{"compound": "cubic intermetallic Cd3In", "space_group": "Pm-3m", "system": "+0.8% equibiaxial strain in (001)", "method": "SevenNet-l3i5 (machine-learned potential)", "atomic volume [Å³ per atom]": 24.3}
{"compound": "monoclinic Li2CuSbS4", "space_group": "Pc", "system": "+2% equibiaxial strain in (001)", "method": "CHGNet 0.3.0 (machine-learned potential)", "atomic volume [Å³ per atom]": 21.6}
{"compound": "andalusite (Al2SiO5)", "system": "at a pressure of 16 GPa", "method": "PET-OMat-S (machine-learned potential)", "atomic volume [Å³ per atom]": 10.0, "lab value": "Al2SiO5 (Pnnm) at ambient pressure: volume = 10.70 Å³/atom (298 K, diffraction)"}
{"compound": "monoclinic Zr2TiWSi4 (zirconium titanium tungsten silicide)", "space_group": "Pm", "system": "+1.5% equibiaxial strain in (001)", "method": "PBEsol", "atomic volume [Å³ per atom]": 15.9}
{"compound": "MnHg3Se4", "space_group": "P-43m", "system": "spins ferromagnetic", "method": "r2SCAN", "atomic volume [Å³ per atom]": 28.5}
{"compound": "tetragonal magnesium fluorozirconate (MgZrF6)", "space_group": "P4/mmm", "method": "SevenNet-0 (machine-learned potential)", "atomic volume [Å³ per atom]": 17.1}
{"compound": "tetragonal Ca2InGaN2 (calcium indium gallium nitride)", "space_group": "P4mm", "method": "PBEsol", "atomic volume [Å³ per atom]": 16.7}
{"compound": "Ir5CoAl4", "space_group": "P4/mmm", "method": "LDA", "atomic volume [Å³ per atom]": 13.0}
{"compound": "monoclinic Zn2Al2SiGeO8F2", "space_group": "C2", "method": "SevenNet-0+D3(BJ) (machine-learned potential)", "atomic volume [Å³ per atom]": 10.4}
{"compound": "tetragonal Na2HCl", "space_group": "P4/mmm", "method": "r2SCAN", "atomic volume [Å³ per atom]": 19.4}
{"compound": "rhombohedral dinickel trisulfide (Ni2S3)", "space_group": "R-3", "method": "r2SCAN", "atomic volume [Å³ per atom]": 15.2}
{"compound": "triclinic C8H26Al2N4", "space_group": "P-1", "system": "at a pressure of 1.5 GPa", "method": "r2SCAN+D3(BJ)", "atomic volume [Å³ per atom]": 7.4}
{"compound": "trigonal intermetallic Co5Pd4Ni", "space_group": "P3m1", "method": "PET-OMat-S (machine-learned potential)", "atomic volume [Å³ per atom]": 12.9}
{"compound": "rhombohedral In5N3As2", "space_group": "R3m", "method": "MACE-MPA-0 (machine-learned potential)", "atomic volume [Å³ per atom]": 20.9}
{"compound": "white tin (elemental tin)", "system": "+1.2% [001] uniaxial strain", "method": "GFN1-xTB (tight binding)", "atomic volume [Å³ per atom]": 22.5, "lab value": "unstrained Sn (I41/amd): volume = 27.06 Å³/atom (298 K, diffraction)"}
{"compound": "BaLaCuS2Se", "space_group": "Cmcm", "system": "+3% biaxial strain in the (100) plane", "method": "SevenNet-l3i5 (machine-learned potential)", "atomic volume [Å³ per atom]": 28.2}